In2GaAs3 in Cc, (010) surface, 6.3 Å film by r2SCAN -> conduction band minimum below the vacuum level 4.65 eV
InGaPSb in R3m, (11-20) surface, 6.4 Å film by MACE-MPA-0 (machine-learned potential) -> specific surface energy 0.31 J/m²
PdSSe (010) in Pca2₁, no. 29, thickness t = 11.7 Å by rev-vdW-DF2 -> work function φ 4.52 eV
ordered Zr₀.₅Ti₀.₅O₂ (100) in Pmn2₁, no. 31, thickness t = 5.8 Å by HSE06+D3(BJ) -> conduction band minimum below the vacuum level 2.83 eV
tetradymite-type Bi₂Se₂Te, two-dimensional crystal, number of layers: 1 by LDA -> ionization energy 6.06 eV
zinc-blende GaP in F-43m, (110) surface, 9.7 Å film by PBE -> conduction band minimum below the vacuum level 4.29 eV; vs experiment: electron affinity = 3.74 eV ((110) face, photoemission ionisation energy less the band gap)
cubic InN (110), thickness t = 14.3 Å by PBE -> conduction band minimum below the vacuum level 4.88 eV; vs experiment: InN (P63mc): electron affinity = 5.8 eV (approximate value)
AlGa4P4Sb in Cm by PBE -> avg. distance from Ga to its 4 NNs 2.456 Å, avg. distance from Al to its 4 NNs 2.403 Å
WZ AsIn (101̄0), thickness t = 11.3 Å by PBE -> conduction band minimum below the vacuum level 4.35 eV; vs experiment: AsIn (F-43m): electron affinity = 4.9 eV
ordered Sn₀.₅Si₀.₂₅Ge₀.₂₅O₂ in Pmmm, no. 47 by SCAN -> average volume per atom 10.4 A^3/atom
rock-salt ZrN in Fm-3m, (001) surface, 18.2 Å film by r²SCAN+SOC -> specific surface energy 1.55 J/m²
rock-salt AgCl (001) in Fm3̄m, no. 225, thickness t = 10.9 Å by PBEsol -> specific surface energy 0.20 J/m²